First-principles data

ZnO, (10-10) film, ~11 Å thick, outermost Zn replaced by Cd / GLLB-SC / calculated lowest direct band-gap energy E_dir 1.894 eV
β-TaNO [P2_1/c], (001) surface, 10.3 Å thick film / r2SCAN / calculated lowest direct band-gap energy E_dir 2.172 eV [experimental value: bulk TaNO (P21/c): smallest direct gap 2.67 eV (powder, optical)]
Sn2S3Se [C2/m], sheet, 1 layer / PBE0 / calculated lowest direct band-gap energy E_dir 2.546 eV
BiTaO4 [I4_1/amd], (110) surface, 5.3 Å thick film / HSE06@PBE / calculated lowest direct band-gap energy E_dir 4.677 eV [experimental value: bulk BiTaO4 (P-1): band gap 3.06 eV (powder, UV-vis diffuse reflectance)]
β-Ga2O3 [C2/m], (100) surface, 6.0 Å thick film / PW91 / calculated lowest direct band-gap energy E_dir 2.297 eV [experimental value: bulk Ga2O3 (β, C2/m): smallest direct gap 4.9 eV (ARPES)]
β-GaTe, sheet, 3-layer stack / HSE06@PBE / calculated lowest direct band-gap energy E_dir 1.566 eV [experimental value: GaTe (P63/mmc): smallest direct gap 1.45 eV (film, optical transmission)]
NaNO2 [Imm2], (110) surface, 9.1 Å film / HSE06@PBE / calculated lowest direct band-gap energy E_dir 4.520 eV [experimental value: bulk NaNO2 (Imm2): optical gap 3.22 eV (77 K, optical absorption onset)]
β-Y2Si2O7, (110) surface, 10.8 Å thick film / PBE / calculated lowest direct band-gap energy E_dir 4.212 eV
KO3Br, (11-20) film, about 12 Å thick, with S for the outermost O / PBE0@PBE / calculated lowest direct band-gap energy E_dir 5.301 eV
ordered Ge0.5Si0.5O2 [P2_1], (001) surface, 14.0 Å thick film / HSE06@PBE / calculated lowest direct band-gap energy E_dir 4.603 eV
Sb2Se2Te [R3m], sheet, 3-layer stack / PBE0@PBE (remark: doubtful: the step to a band edge, which was taken from another method's bands, may not hold here) / calculated lowest direct band-gap energy E_dir 0.673 eV
WMoS2Se2 [Pm], sheet, 2 layers / r2SCAN / calculated lowest direct band-gap energy E_dir 1.066 eV [experimental value: WMoS2Se2 (alloy, P63/mmc): optical gap 1.74 eV (nanostructure, UV-Vis absorbance)]
ordered Ga0.8Al0.2P [R3m], (11-20) surface, 5.8 Å thick film / HSE03 / calculated lowest direct band-gap energy E_dir 1.009 eV
ordered Sn0.5Ge0.5O2 [Cmmm] / PBE+D3 / calculated lowest direct band-gap energy E_dir 1.017 eV
rutile-type SiO2, (110) surface, 6.0 Å thick film / HSE06@PBE / calculated lowest direct band-gap energy E_dir 6.062 eV [experimental value: bulk SiO2 (P42/mnm): optical gap 8.75 eV (single crystal, 290 K, optical absorption threshold)]
KNaSe [F-43m] / PBE / calculated lowest direct band-gap energy E_dir 2.166 eV
3C-GaP, (110) surface, 7.8 Å thick film / PBE0@PBE / calculated lowest direct band-gap energy E_dir 3.234 eV [experimental value: bulk GaP (F-43m): smallest direct gap 2.74 eV (approximate)]
InGaAlAs3, (11-20) film, ca. 8 Å thick, in the ordered crystal's own setting / r2SCAN+D4 / calculated lowest direct band-gap energy E_dir 1.732 eV
Zn3SSe2 [P63mc] / HSEsol / calculated lowest direct band-gap energy E_dir 2.314 eV
Si3As3N [P6_3/m], (0001) surface, 9.6 Å thick film / HSE06@PBE / calculated lowest direct band-gap energy E_dir 1.922 eV
BN [P-6m2], sheet, 1 layer thick / PW91 / calculated lowest direct band-gap energy E_dir 4.681 eV [experimental value: BN (hexagonal (layered), P63/mmc): smallest direct gap 6.42 eV (film, 300 K, photocurrent excitation spectroscopy)]
Y2Sc2InN5 [C2/m] / PBEsol / calculated lowest direct band-gap energy E_dir 1.214 eV
M'-YTaO4, (010) surface, 16.3 Å thick film / PW91 / calculated lowest direct band-gap energy E_dir 4.185 eV [experimental value: bulk YTaO4 (C2/c): optical gap 5.0 eV (single crystal, absorption edge from Tauc plots of polarized transmittance)]
InBP2, (11-20) film, about 7 Å thick (on the ordered crystal's own axes), with N for the outermost P / PBE / calculated lowest direct band-gap energy E_dir 0.806 eV